Computed values

compound; symmetry; system; theory; remark; result; measured
PtAgNi2Al4; Amm2; at the lattice parameters of PtCoNi2Al4; r2SCAN; -; "mean nearest-neighbor separation 2.491 Å; avg. NN distance at the Ag site (8 neighbors) 2.604 Å"; -
Ga5Al3TeSe7; P3m1; -; LC-ωPBE; -; calculated energy band gap 5.50 eV; -
Sr2ZrSnO6; P4/mmm; -; G0W0+BSE; -; "reflectance R at λ = 589 nm 11.05 %; refractive index at 589 nm 1.996"; -
Ru2Ir4CoCu; C222; -; r2SCAN; -; net spin moment 0.34 μB per atom; -
wurtzite ZnTe; P63mc; uniaxially strained by -1% along [11-20]; PBEsol; -; V/N 27.6 A^3/atom; unstrained ZnTe (P63mc): volume 27.59 Å³/atom (diffraction)
ordered Cd0.4Zn0.6S0.6Se0.4; R3m; -; PBEsol; -; V/N 22.7 A^3/atom; -
Al6NP3As2; Pm; -; LAK; -; calculated energy band gap 0.79 eV; -
CsRbMgI4; I4mm; -; PET-MAD-S 1.6 (machine-learned potential); -; V/N 45.3 A^3/atom; -
AgCu3Se2; C2/m; -; LDA; doubtful: it includes the strain energy of another functional's geometry; heat of formation -0.01 eV/atom; -
ordered C2Se0.5S2.5; Pc; under 2 GPa pressure; vdW-DF-cx; -; effective mass of electrons 0.79 m_0; -
ordered Hf0.5Zr0.5SeTe; P-3m1; at the lattice parameters of HfTiSe2Te2; HSE06+D3(BJ); doubtful; electronic density of states near the Fermi level (within about 0.2 eV) 0.199 states/eV per atom; -
Y4IrTe3; Cmmm; P2/m ordering; r2SCAN; doubtful: a label or description may not fit the structure that was computed; "electronic density of states near the Fermi level (within about 0.4 eV) 0.617 states/eV per atom; ΔE relative to the Cmmm configuration 0.000 meV/atom"; -
laitakarite (Bi4Se3); R-3m; +1.2% uniaxial strain along [0001]; HSE06+D3(BJ); -; "strain energy E_s 0.498 meV/atom; applied uniaxial stress (σ > 0 for tension) 0.444 GPa"; -
Cu4ZnCdO8; F-43m; -; v2-sregTM; -; net spin moment 0.57 μB per atom; -
CuAg3Zn2Si2S8; P1; uniaxially strained by +1% along [010]; r2SCAN; -; "length of lattice vector a 6.343 Å; length of lattice vector b 6.911 Å; cell length c 7.324 Å; mass density 4.296 g cm⁻³; mean nearest-neighbor separation 2.238 Å; distance from sulfur to the closest atom in its first coordination shell 2.111 Å"; -
B2Al4P3Sb3; P-4m2; -; PBEsol; -; heat of formation 0.03 eV/atom; -
AlB2-type ZrB2; -; uniaxially strained by -1% along [1-100]; HSE06; -; "electronic density of states near the Fermi level (within about 0.2 eV) 0.081 states/eV per atom; strain energy E_s 1.916 meV/atom; applied uniaxial stress (σ > 0 for tension) -6.051 GPa"; -
Ru3Ni; Pmm2; -; r2SCAN; -; V/N 12.9 A^3/atom; -
borazine (BNH2); -; under 1.5 GPa pressure; r2SCAN+D3(BJ); -; V/N 8.2 A^3/atom; BNH2 (P43212) at ambient pressure: volume 10.14 Å³/atom (diffraction)
MoMn2B4; Immm; -; optB86b-vdW; -; "electronic density of states near the Fermi level (within about 0.2 eV) 0.353 states/eV per atom; spin polarisation of the electronic states near the Fermi level -37.21 %; maximum spin magnetic moment on a single atom 1.806 μB"; -
NbMoRuNi; F-43m; -; PBEsol+SOC; -; electronic density of states near the Fermi level (within about 0.2 eV) 1.365 states/eV per atom; -
Zn5STe4; Imm2; -; PET-OMat-S+D3(BJ) (machine-learned potential); -; V/N 26.2 A^3/atom; -
Hf2VTe6; C2/m; -; HSE06+D3(BJ); -; maximum spin magnetic moment on a single atom 1.895 μB; -
MgSn2O3; P3m1; -; HSE06; -; calculated minimum direct energy gap 2.258 eV; -